With HSE06, we obtain for Al2CaGe2O8 [P-1] a calculated least direct gap of 5.85 eV and a calculated band gap with spin-orbit coupling of 5.85 eV. With HSEsol, we obtain for Zn2MgS3 [Cmc21] a calculated least direct gap of 3.76 eV, a density of 3.43 g/cm³ and an energy above competing phases of 26 meV/atom. Calculations on WOI2Br [C2/m] with HSE06 yield a calculated least direct gap of 1.27 eV, a density of 5.29 g/cm³ and an energy above competing phases of 8 meV/atom. Calculations on ZrLi2O3 [C2/m] with HSE06 yield a calculated least direct gap of 5.85 eV. When ZrLi2O3 (C2/c) is measured, the smallest direct gap is 5.5 eV (powder, UV-vis diffuse reflectance). Calculations on Bi2SeS2 [R-3m] with HSE06 yield a calculated least direct gap of 1.35 eV. With HSE06, we obtain for Al2MgS4 [Pnma] a calculated least direct gap of 4.06 eV. Experiment gives it an optical gap of 4.33 eV (at 13 K, by optical absorption, on a single crystal). Calculations on Zn5TeSe4 [I-4m2] with HSE06 yield a calculated least direct gap of 1.99 eV, a calculated band gap with spin-orbit coupling of 1.76 eV, a density of 5.26 g/cm³ and an energy above competing phases of 14 meV/atom. Calculations on NaKTeO3 [P-3] with HSE06 yield a calculated least direct gap of 5.05 eV, a calculated band gap with spin-orbit coupling of 4.76 eV, a density of 3.56 g/cm³ and an energy above competing phases of 38 meV/atom.